Simulation summary

At the r2SCAN+rVV10 level, a two-dimensional (2D) nanosheet of MoSSe in P63mc (1 layer thick) (remark: doubtful) shows an electron affinity (EA) of 3.70 eV.
At the DFT-PBE level, the (010) NiAl2 surface in P21/m (4.2 Å slab) shows a ⟨d_NN⟩ of 2.501 Å, a height difference between the highest and lowest nuclei in the film of 3.054 Å and a separation of the closest pair of atoms of 2.401 Å.
According to DFT-PBEsol, the (110) surface of BaGe5 in Imma (6.3 Å film) has an electronic DOS in a window of about ±0.2 eV centered on the Fermi energy of 0.267 states/eV per atom.
At the HSE06@PBE level, the (11-20) ordered CdS0.5Se0.5 surface in R3m (4.2 Å slab) shows a calculated minimum direct band gap of 2.844 eV.
According to DFT-PBE, the (10-11) Sn4As3 surface in R-3m (3.6 Å slab) has a surface formation energy of 0.48 J/m2.
According to SevenNet-0 (machine-learned potential), neutral H at an interstitial site in ordered Sn0.75Ge0.25O2 in Immm (24-atom cell, chemical potentials of the pure elements) has a defect formation energy of 0.38 eV.
According to DFT-PBE, CoPdNi6Ge4Si4 in Cm has an average volume per atom of 13.3 Å³/atom.
At the DFT (LDA) level, HgBa2CuO4 in P4/mmm shows a cell length a of 3.803 Å and a cell length c of 9.415 Å. In the lab, it shows a = 3.878, c = 9.507 Å.
According to optB88-vdW, NbMoSSe3 in P3m1 has an electronic DOS in a window of about ±0.4 eV centered on the Fermi energy of 0.419 states/eV per atom.
According to DFT (LDA), a two-dimensional (2D) nanosheet of CdI2-type HfS2 (4-layer) has a conduction-band effective mass of 0.43 mₑ.
At the MACE-MPA-0 (machine-learned potential) level, Mg2CdZnS4 in Pm shows an average volume per atom of 23.1 Å³/atom.
According to DFT-PBEsol, SrLaSi4 in P2/c has an electronic DOS in a window of about ±0.4 eV centered on the Fermi energy of 0.375 states/eV per atom.
According to PET-OMat-S (machine-learned potential), ordered PbS0.8Te0.2 in R-3m (remark: without LO-TO splitting) has an ω_max(Γ) of 221 1/cm.
According to MACE-MPA-0 (machine-learned potential), the (110) cubic double perovskite Ba2YNbO6 surface (11.9 Å slab) has a surface formation energy of 1.21 J/m2.
At the DFT-PBE level, the (11-20) surface of In3P2Sb in P3m1 (6.6 Å film) shows an IP of 5.01 eV.
At the mBJ level, Ba2ZrTiO6 in Pmm2 shows a calculated largest energy gap near the Fermi level of 3.287 eV and a calculated energy separation between the highest filled and lowest empty states of 3.287 eV. Measurements on Ba2ZrTiO6 (alloy, Pm-3m) find a band gap of 3.3 eV (diffuse reflectance).
According to PBE+D3(BJ), a (10-10) film of AlAs (about 14 Å thick, with N for the outermost As) has an electron affinity (EA) of 3.91 eV.
According to DFT-PBEsol, a substitutional Sn impurity at the Pb site (site 1 of 4) in Pb3S2Se in P-3m1 (1 in every 18 substituted) has a cell length a of 4.207 Å, a cell length c of 20.63 Å, a ⟨d_NN⟩ (dopant site, 6-fold coordination) of 2.935 Å and a lattice volume change on a per-atom basis of -0.514 %.
At the DFT-PBE level, the (110) VAu4 surface in I4/m (9.2 Å slab) shows a ⟨d_NN⟩ of 2.792 Å, a height difference between the highest and lowest nuclei in the film of 8.107 Å and a separation of the closest pair of atoms of 2.747 Å.
According to PBE+D3(BJ), a neutral vacancy on the Se sublattice (site 2 of 3) in Zn5SSe3Te in Imm2 (30 atoms per supercell) has a calculated largest energy gap near the Fermi level of 1.421 eV and a calculated energy separation between the highest filled and lowest empty states of 1.421 eV.
According to HSE06@PBE, a two-dimensional (2D) nanosheet of BN has an IP of 6.62 eV.
At the DFT-PBE level, the (010) InGaAlAs3 surface in Imm2 (10.4 Å slab) shows a calculated minimum direct band gap of 0.953 eV.
At the DFT-PBE level, the (001) Ta3V2C5 surface in Immm (15.3 Å slab) (remark: doubtful: it includes the strain energy of another functional's geometry) shows a surface formation energy of 3.54 J/m2.
At the DFT-PBEsol level, Li2AgCl3 in Immm shows a cell length a of 3.673 Å, a lattice constant b of 5.242 Å, a cell length c of 11.19 Å, a volumetric mass density of 3.516 g/cm3, a ⟨d_NN⟩ of 2.543 Å and a separation of the closest pair of atoms of 2.503 Å.